First-principles data

Compound & Symmetry & Case & Theory & Remark & Result & measured \\
\hline
antiperovskite Sc3AlC & - & - & revTPSS & - & density of states within about 0.4 eV of the Fermi level 0.386 states/eV per atom & - \\
Zr3C2N & Immm, No. 71 & - & PBE & - & density of states within about 0.4 eV of the Fermi level 0.212 states/eV per atom; Drude plasma energy (mean over directions) 5.275 eV; resistivity times mean free path, ρλ (mean over directions) 14.18 10⁻¹⁶ Ω m²; energy of mixing from ZrN and ZrC in the Fm-3m structure -48.39 meV/atom & - \\
RuNi3Si8 & Cmmm & neutral Ni interstitial, 24-atom cell & r2SCAN & - & density of states within about 0.4 eV of the Fermi level 0.246 states/eV per atom & - \\
NbWS4 & P-6m2 & Mo substituting for W, 1 in 4 & GFN1-xTB (tight binding) & - & density of states within about 0.4 eV of the Fermi level 0.487 states/eV per atom & - \\
TiNb2Al9 & C2/m, No. 12 & - & PBEsol & - & density of states within about 0.4 eV of the Fermi level 0.280 states/eV per atom & - \\
AuCu3-type YIn3 & - & neutral Y_In, 32-atom supercell & r2SCAN & - & density of states within about 0.4 eV of the Fermi level 0.411 states/eV per atom & - \\
ordered Sc0.5Ga0.5N & P4/mmm, No. 123 & - & PBE & doubtful & density of states within about 0.4 eV of the Fermi level 0.041 states/eV per atom & - \\
hexagonal TiB2 & - & vanadium-on-titanium substitution, 1 in every 8 substituted & PBEsol & - & density of states within about 0.4 eV of the Fermi level 0.183 states/eV per atom & - \\
Ta2Si3C5 & R3m, No. 160 & - & WC & - & density of states within about 0.4 eV of the Fermi level 0.300 states/eV per atom & - \\
GaBSb2 & R3m, No. 160 & Ge_Ga, 14.3% Ge doping & PBE & doubtful & density of states within about 0.4 eV of the Fermi level 0.168 states/eV per atom & - \\
SrAl4 & I4/mmm, No. 139 & - & PBEsol & - & density of states within about 0.4 eV of the Fermi level 0.301 states/eV per atom & - \\
ScBSe3 & I-4m2, No. 119 & Ge_B, (001) biaxial strain ε∥ = -1.5% (ordered-cell indexing), 1 of 5 sublattice sites & LDA & doubtful: the average over energy may be far from the value at the Fermi level itself, and can even change the other way & density of states within about 0.4 eV of the Fermi level 0.278 states/eV per atom & - \\
HfTiSi4 & P-1 & neutral O interstitial, 36-atom cell & PBE & - & density of states within about 0.4 eV of the Fermi level 0.291 states/eV per atom & - \\
Co4Al3Fe & Im-3m & Pt substituting for Fe, 1 in 4 & LDA & - & density of states within about 0.4 eV of the Fermi level 0.700 states/eV per atom; spin polarisation near the Fermi level -2.13 %; net spin moment of the cell 15.71 μB; largest spin moment on one atom 2.619 μB & - \\
Fe7Co4Ni3 & P4/mmm & Mn substituting for Fe (site 1 of 4), 14.3% Mn & r2SCAN & - & density of states within about 0.4 eV of the Fermi level 0.602 states/eV per atom; spin polarisation near the Fermi level -55.88 %; net spin moment of the cell 31.3 μB; largest spin moment on one atom 3.517 μB & - \\
orthorhombic CoTe2 & - & Ni_Co, 12.5% Ni doping & LDA & - & density of states within about 0.4 eV of the Fermi level 0.748 states/eV per atom; largest spin moment on one atom 0.000 μB & - \\
InAl3C3 & P-6m2, No. 187 & neutral Va_C (4-fold site), 28-atom supercell & LAK & - & density of states within about 0.4 eV of the Fermi level 0.155 states/eV per atom & - \\
WPtS3Te & P3m1 & - & rev-vdW-DF2 & - & density of states within about 0.4 eV of the Fermi level 0.459 states/eV per atom & - \\
Co2ZrSi2 & I4/mmm, No. 139 & neutral Va_Si, 25-atom supercell & PBEsol & - & density of states within about 0.4 eV of the Fermi level 0.710 states/eV per atom & - \\
Ti3Co3GeSi2 & P31m, No. 157 & neutral Ge_Si, 27-atom supercell & vdW-DF-C09 & - & density of states within about 0.4 eV of the Fermi level 0.728 states/eV per atom & - \\
ordered InSbSe1.5Te1.5 & Imm2, No. 44 & - & PBEsol & - & density of states within about 0.4 eV of the Fermi level 0.399 states/eV per atom & - \\
VRu2Fe & Fm-3m, No. 225 & Ta_V, 25% Ta doping & LDA & - & density of states within about 0.4 eV of the Fermi level 0.975 states/eV per atom; spin polarisation near the Fermi level -17.22 %; net spin moment of the cell 16.68 μB; largest spin moment on one atom 2.944 μB & - \\
Cr3P & I-4 & Co substituting for Cr (next to 12 Cr and 2 P), 8.33% Co & PBEsol & - & density of states within about 0.4 eV of the Fermi level 1.010 states/eV per atom & - \\
HfSn2STe4Se & - & two-dimensional crystal & PBE & - & density of states within about 0.4 eV of the Fermi level 0.278 states/eV per atom & - \\
WSnSe4 & P-6m2, No. 187 & - & LDA & doubtful: the average over energy may be far from the value at the Fermi level itself, and can even change the other way & density of states within about 0.4 eV of the Fermi level 0.304 states/eV per atom & - \\
MgAlB4 & Immm, No. 71 & neutral Va_Al, 24-atom supercell & r2SCAN & - & density of states within about 0.4 eV of the Fermi level 0.200 states/eV per atom & - \\
BaSrRu2O6 & Imm2 & neutral Ru vacancy, 30-atom cell & PBE & doubtful & density of states within about 0.4 eV of the Fermi level 0.496 states/eV per atom; spin polarisation near the Fermi level 16.85 %; net spin moment of the cell 9.403 μB; largest spin moment on one atom 1.048 μB & - \\
La5Sb3 & P63/mcm & neutral La interstitial, 32-atom cell & rev-vdW-DF2 & - & density of states within about 0.4 eV of the Fermi level 1.055 states/eV per atom & - \\
HfSTe & P3m1, No. 156 & neutral Te_S, 27-atom supercell & PBE+D3(BJ) & - & density of states within about 0.4 eV of the Fermi level 0.222 states/eV per atom & - \\
MnGa4 & Im-3m & - & SCAN & - & density of states within about 0.4 eV of the Fermi level 0.255 states/eV per atom; largest spin moment on one atom 1.836 μB & ordered moment = 0.8 μB (cubic PtHg4 type, for Mn, 1.5 K, neutron powder diffraction) \\
IrPt7 & Cmmm, No. 65 & neutral Va_Ir, 32-atom supercell & PBE & - & density of states within about 0.4 eV of the Fermi level 1.436 states/eV per atom & - \\
α-Zr & P63/mmc & - & LDA & - & density of states within about 0.4 eV of the Fermi level 1.141 states/eV per atom & - \\